Compound & Symmetry & System & Functional & Remark & Result & observed \\
\hline
Ru4Zn2GaGe & P4/mmm & - & SevenNet-l3i5 (machine-learned potential) & - & volume 13.9 Å³/atom & - \\
La2Zn2AsP & C2/m & - & PBEsol & - & enthalpy of formation -0.90 eV atom⁻¹ & - \\
Al2S2IBr & Cm & - & r2SCAN+D3(BJ) & without LO-TO splitting & highest phonon wavenumber at q = 0 (without LO–TO splitting) 493 cm-1 & - \\
NdTeF & Cmme & - & PBEsol & - & enthalpy of formation -2.59 eV atom⁻¹ & - \\
BaSrCa2O2Te2 & P3m1 & +3.6% biaxial strain in the (0001) plane & r²SCAN & - & static relative permittivity 20.9 & - \\
CoPt8 & I4/mmm & 5 GPa & HSEsol & - & calculated electronic band gap 0.00 eV & - \\
As2Se5 & Fdd2 & - & r²SCAN & - & hole conductivity effective mass (directional harmonic mean) 1.586 mₑ & - \\
LaIn2Al2 & I4/mmm & - & r²SCAN & - & mean density of states in a window of roughly ±0.2 eV centred on E_F 0.514 states/eV per atom; unscreened plasma energy averaged over polarisation directions 4.823 eV; ab-plane unscreened plasma frequency 4.631 eV; c-axis Drude plasma frequency 5.186 eV; direction-averaged ρλ 14.69 10⁻¹⁶ Ω m²; in-plane ρ_0 × λ (⊥ c) 16.65 10⁻¹⁶ Ω m² & - \\
CdPb4SSe4 & I-4m2 & on the lattice of CdHg4SSe4 & vdW-DF-cx & - & calculated electronic band gap 0.00 eV & - \\
ZrRhAl2 & P4/mmm & - & RPA@r2SCAN & - & enthalpy of formation -0.64 eV atom⁻¹ & - \\
YInSiGeO7 & P1 & - & PBEsol & - & enthalpy of formation -2.48 eV atom⁻¹ & - \\
Ba3SrO3 & R3m & - & vdW-DF-C09 & - & calculated electronic band gap 0.41 eV & - \\
CdSn2I6 & C2/m & uniaxially strained by -0.5% along [100] & TASK & - & calculated lowest direct bandgap 2.768 eV & - \\
GaBr2I & P63/mmc & - & PBEsol & - & hole conductivity effective mass (directional harmonic mean) 1.031 mₑ; C11 10.16 GPa; C12 7.93 GPa; C13 19.03 GPa; C33 51.47 GPa & - \\
Cu2HOCl & P4mm & - & evGW0@r2SCAN & - & calculated lowest direct bandgap 1.911 eV & - \\
Hf2V3Pt & R-3m & uniaxially strained by +1.5% along [0001] & r2SCAN+D3(BJ) & - & mean density of states in a window of roughly ±0.2 eV centred on E_F 0.743 states/eV per atom; E_strained − E_unstrained 2.617 meV per atom; uniaxial stress (tension positive) 3.636 GPa & - \\
KMg4Sb3 & R-3m & +3% biaxial strain in the (0001) plane, other dimensions held & PBEsol & - & lowest q = 0 optical phonon frequency ν_opt (minus sign if imaginary) 45.87 cm-1 & - \\
ZnIn2Se4 & P-42m & +1% biaxial strain in the (001) plane & PBEsol & - & E_strained − E_unstrained 0.797 meV per atom; average in-plane normal stress (+ tensile, − compressive) 0.474 GPa & - \\
InCoF6 & R-3 & - & MACE-MPA-0 (machine-learned potential) & - & lowest q = 0 optical phonon frequency ν_opt (minus sign if imaginary) 82.01 cm-1 & - \\
Cd5SSeTe3 & R3m & uniaxially strained by +0.8% along [0001] & HSE06 & - & mean transverse normal strain -0.234 % & - \\
SrMg2O3 & Immm & - & r²SCAN & - & lowest q = 0 optical phonon frequency ν_opt (minus sign if imaginary) 112.9 cm-1; mean electronic dielectric constant ε_∞ 3.274; static refractive index n(0) averaged over directions 1.810 & - \\
La2Ag3AuSi4 & C222 & 3 GPa & PBEsol & without LO-TO splitting & highest phonon wavenumber at q = 0 (without LO–TO splitting) 447 cm-1 & - \\
As2Te2Se & Immm & - & MACE-MPA-0 (machine-learned potential) & - & enthalpy of formation 0.00 eV atom⁻¹ & - \\
TiVSn2O8 & Immm & - & PBEsol+U & - & total magnetic moment per atom 0.08 Bohr magnetons per atom & - \\
TiNH & F-43m & - & PBEsol+U & - & volume 8.4 Å³/atom & - \\
1T-TiS2 & - & applied [11-20]–[1-100] shear of +3.38% & rVV10 & - & lowest q = 0 optical phonon frequency ν_opt (minus sign if imaginary) 104.2 cm-1 & - \\
low cristobalite (SiO2) & - & - & PBEsol & without LO-TO splitting & highest phonon wavenumber at q = 0 (without LO–TO splitting) 1178 cm-1 & highest zone-centre phonon = 1196 cm⁻¹ (powder, infrared spectroscopy) \\
Ba2LaAsO6 & Fm-3m & - & r²SCAN & - & calculated lowest direct bandgap 4.526 eV & - \\
Cu2MnSiSe4 & I-42m & cell parameters taken from Cu2CdSiSe4 & r²SCAN & - & maximum local spin moment 4.471 μB & - \\
KInMo2O8 & P-3m1 & - & r²SCAN & - & enthalpy of formation -2.13 eV atom⁻¹ & - \\
grossite (CaAl4O7) & - & - & PBE0 & - & volume 12.4 Å³/atom & volume = 12.43 Å³/atom (diffraction) \\
ZrFeRhGa & F-43m & - & BLYP & - & C44 67.14 GPa; Poisson's ratio (Voigt–Reuss–Hill average) 0.312; polycrystalline longitudinal sound velocity 5.385 km s⁻¹; aggregate shear-wave velocity V_S 2.817 km s⁻¹; Debye temperature (elastic) 375.9 K & - \\